First-principles data

| compound | space group | case | theory | remark | result | experimental value |
|---|---|---|---|---|---|---|
| Y2O3 (yttrium(III) oxide) | P-42_1c | +2.4% biaxial strain parallel to (110), zero out-of-plane strain | CHGNet 0.3.0 (machine-learned potential) | - | energy relative to the unstrained cell 11.07 meV/atom; mean in-plane stress, positive in tension 3.834 GPa | - |
| ordered Cd0.5Hg0.5Se | R3m | - | r2SCAN | doubtful: it includes the strain energy of another functional's geometry | energy relative to the P3m1 structure -2.17 meV/atom | - |
| Cu4SnSiO8 | P2/m | - | PBE | - | volume 10.7 Å³ per atom | - |
| V2AlC MAX phase | P63/mmc | +2.4% uniaxial strain along [11-20], other dimensions held | PBEsol | - | density of states within about 0.2 eV of the Fermi level 0.573 states/eV per atom; energy relative to the unstrained cell 6.904 meV/atom; uniaxial stress, positive in tension 8.041 GPa | - |
| strontium tantalum tin oxide Sr2TaSnO6 | P4/mmm | under 2.5 GPa | r2SCAN+rVV10 | - | calculated band gap 0.00 eV | - |
| scandium indium nitride Sc2InN3 | P-3m1 | under 4.5 GPa | PET-OMat-S (machine-learned potential) | - | volume 11.7 Å³ per atom | - |
| D022 VAl3 | I4/mmm | - | LDA | doubtful | density of states within about 0.2 eV of the Fermi level 0.209 states/eV per atom | - |
| ordered W0.5Mo0.5O3 | Pmm2 | - | PET-MAD-S 1.6 (machine-learned potential) | - | volume 14.1 Å³ per atom | - |
| O8 Si1 Sn2 Ti1 | I-4m2 | - | PBEsol | without LO-TO splitting | highest zone-center phonon frequency 918 cm⁻¹ | - |
| Br3 I3 K2 Sn1 | Fmm2 | - | LDA | - | volume 34.4 Å³ per atom | - |
| Sn3SSe5 | P3m1 | on the lattice of Pt3SSe5 | r2SCAN+rVV10 | - | density of states within about 0.2 eV of the Fermi level 0.196 states/eV per atom | - |
| ordered AlSe0.5S0.5 | P-6m2 | - | PET-OMat-S+D3(BJ) (machine-learned potential) | - | lowest optical phonon at the zone centre (negative if imaginary) 27.43 cm⁻¹ | - |
| magnesium lanthanum germanide MgLa2Ge2 | P4/mbm | -2% uniaxial deformation along [110] | PBEsol | - | mean transverse strain 0.409 % | - |
| ordered K0.5Na0.5LiSe | P4mm | +1% biaxial strain parallel to (001) | PBE0@PBE | - | calculated smallest direct gap 3.716 eV | - |
| SrTiO3 | Imma | -1% uniaxial strain along [100] | CHGNet 0.3.0 (machine-learned potential) | - | energy relative to the unstrained cell 0.812 meV/atom; uniaxial stress, positive in tension -2.075 GPa | - |
| cubic cesium lead trifluoride | - | - | PBE | - | volume 23.9 Å³ per atom | volume = 22.12 Å³/atom (diffraction) |
| indium iron oxide InFe3O6 | R3 | -1.5% biaxial strain parallel to (0001) | PBEsol | - | volume 10.4 Å³ per atom | - |
| Cd4HfSnO8 | P2/m | - | PBE0@PBE | - | calculated band gap 3.10 eV | - |
| TiIrSi4 | R-3m | - | PBE | - | volume 15.9 Å³ per atom | - |
| ordered LiCl0.75Br0.25 | C2/m | -1.2% biaxial strain parallel to (010) | PBEsol | - | volume 16.8 Å³ per atom | - |
| MgSnN2 (magnesium tin nitride) | P3m1 | - | PBE | doubtful | elastic constant C44 48.52 GPa; Poisson's ratio (Hill average) 0.287; longitudinal speed of sound in a polycrystal 6.191 km/s; transverse speed of sound in a polycrystal 3.386 km/s; elastic Debye temperature 461.5 K | - |
| WSnSe4 | P-6m2 | +1.2% biaxial strain in the (0001) plane | rev-vdW-DF2 | - | volume 23.3 Å³ per atom | - |
| aluminum tantalum arsenide Al3Ta3As8 | P-6 | - | PET-OMat-S (machine-learned potential) | - | lowest optical phonon at the zone centre (negative if imaginary) -131.0 cm⁻¹ | - |
| tantalum sulfide Ta3S2 | Aem2 | - | PBE | - | calculated band gap 0.00 eV | - |